DFT results

double perovskite RuCoLa2O6 | DFT-r2SCAN | formation energy from the elements: -2.51 eV atom⁻¹
AlCuNiTi (F-43m) | DFT-PBE | density ρ: 6.18 g/cc | E_compound − E_competing phases: -14 meV/atom | cohesive energy: 4.73 eV atom⁻¹ | electronic DOS g(EF): 0.50 per eV per atom
CuBS2 (Pna21) | DFT-r2SCAN | density ρ: 4.07 g/cc | cohesive energy: 4.44 eV atom⁻¹
RbCo2O4 (Cc) | r2SCAN+U | density ρ: 3.79 g/cc
Ra(N3)2 (C2/m) | DFT-r2SCAN | bulk modulus (K): 15 GPa | shear modulus G: 12 GPa | E-modulus: 29 GPa
Pd3Ni2Co3Mn8 (Pm-3m) | DFT-r2SCAN | formation energy from the elements: -0.28 eV atom⁻¹
B4Se5S (P21/m) | DFT-HSE06 | calculated direct band gap: 2.58 eV
B2 MnV, spin-restricted | DFT-r2SCAN | compression modulus: 261 GPa
NaLi4TaO5 (C2/m) | DFT-r2SCAN | formation energy from the elements: -2.44 eV atom⁻¹
PbO2 (I4/mmm) | DFT-PBE | density ρ: 8.27 g/cc | E_compound − E_competing phases: 358 meV/atom | cohesive energy: 3.50 eV atom⁻¹; vs lab value: PbO2 (P42/mnm): density 9.4 g/cm³ (298 K), cohesive energy 970.7 kJ/mol (standard enthalpy of atomisation at 298 K)
BeB4O4N2 (C222) | DFT-r2SCAN | atomic volume: 6.5 Å³ per atom
rock-salt BaSe (Fm-3m) | HSEsol | atomic volume: 35.4 Å³ per atom; vs lab value: volume 35.94 Å³/atom (diffraction)
HgBO2 (C2/c) | r2SCAN+rVV10 | atomic volume: 14.7 Å³ per atom
RePO4F (P-1), transition: Néel | r2SCAN+rVV10 fit to orders, mean field | Néel temperature in the mean-field approximation from a fit to the energies of magnetic configurations: 113 K
P4S13 (P1) | PBE+D3 | calculated energy band gap: 1.38 eV
Ir9Os3Ba2P4 (I4mm) | DFT-r2SCAN | atomic volume: 17.3 Å³ per atom
Nb2Mn3Fe (P63/mmc) | DFT-r2SCAN | energy gain of the FM state over the most stable alternative spin configuration: -79 meV per magnetic atom
PdAuSn3Bi3 (R3m) | DFT-r2SCAN | compression modulus: 41 GPa
In2SrAs2 (P63/mmc) | DFT-r2SCAN | formation energy from the elements: -0.81 eV atom⁻¹
Mn2SeS (P-6m2) | DFT-r2SCAN | magnetization M: 0.00 μB/atom
FeCo2B (Pmc21) | DFT-PBE | atomic volume: 9.5 Å³ per atom
InTlO2 (R-3m) | r2SCAN+rVV10 | compression modulus: 111 GPa
Fe4TaHf (F-43m), j: 0.7, double counting: fixed, kelvin: 600 | PBEsol+DMFT at 600 K with J = 0.7 eV and a fixed double counting, paramagnetic | paramagnetic DMFT band gap: 0.0 eV | mass enhancement m*/m from DFT+DMFT: 1.8 | Sommerfeld coefficient γ per formula unit from DMFT: 52.4 mJ/(mol K²) | largest persistent on-site moment along one axis in the paramagnetic DMFT solution: 0.7 μ_B | largest instantaneous local magnetic moment along one axis from DMFT: 1.89 μ_B
FeBa2TlO5 (P4/mmm) | r2SCAN+U | formation energy from the elements: -2.03 eV atom⁻¹
zircon-type VDyO4 | DFT-PBE | formation energy from the elements: -3.05 eV atom⁻¹
Pt6Pd2Co2Si (P4/mmm) | DFT-r2SCAN | magnetization M: 0.57 μB/atom
InBaNaSb2 (I-4m2) | DFT-r2SCAN | formation energy from the elements: -0.75 eV atom⁻¹
In2NbTi (P4/mmm) | DFT-r2SCAN | compression modulus: 121 GPa
Ca3CdSn2 (P-3m1) | DFT-PBEsol | electron-phonon resistivity at 300 K along the direction of highest conductivity: 33.78 μΩ·cm | maximum-to-minimum directional resistivity ratio: 1.18 | resistivity due to phonon scattering at 77 K, calculated with Ziman's formula: 8.19 μΩ·cm | phonon-limited TCR at 300 K: 0.34 % per K | Drude relaxation time at 300 K: 8.0 fs | ħω_p (PBEsol): 4.03 eV
Cr2MnNiO6 (R3) | DFT-r2SCAN (remark: the magnetic order is undecided) | maximum atomic magnetic moment μ_max: 2.65 μ_B | spontaneous magnetization: 0.00 T | energy gain of the FM state over the most stable alternative spin configuration: -55 meV per magnetic atom
Cu4KTe4 (Pmma) | DFT-r2SCAN | atomic volume: 28.1 Å³ per atom
InAuTh (F-43m) | DFT-r2SCAN | atomic volume: 27.3 Å³ per atom